Calculated properties

Li3TaO4 in Pmn21, at 2.5 GPa by HSE06 hybrid DFT -> theoretical electronic band gap 5.50 eV [lab value: Li3TaO4 (alloy, Fm-3m) at ambient pressure: band gap = 4.65 eV]
BaBi2Al2O7 in R32 by r2SCAN-L -> mean atomic volume 17.7 Å^3/atom
CuIn3Sb2S2 in P-4m2 by r2SCAN meta-GGA -> formation energy -0.35 eV/atom
GaAl2N3 in Imm2 by MS2 -> mean atomic volume 10.6 Å^3/atom
stannite-type Cu2ZnSiTe4, +1.6% biaxial strain in the (001) plane by SevenNet-l3i5 (machine-learned potential) -> E(ε) − E(0) 2.445 meV per atom, mean in-plane stress σ∥ (positive = tensile) 0.898 GPa
Ag2GeS3 in Cmc21 by r2SCAN meta-GGA -> mean atomic volume 22.3 Å^3/atom [lab value: volume = 22.06 Å³/atom (diffraction)]
Sn2Si6C7Ge in R3m by r2SCAN meta-GGA -> electronic density of states near the Fermi level (within about 0.4 eV) 0.088 states/eV per atom
Hf3SiO in Cmcm by DFT-LDA -> electronic density of states near the Fermi level (within about 0.2 eV) 0.302 states/eV per atom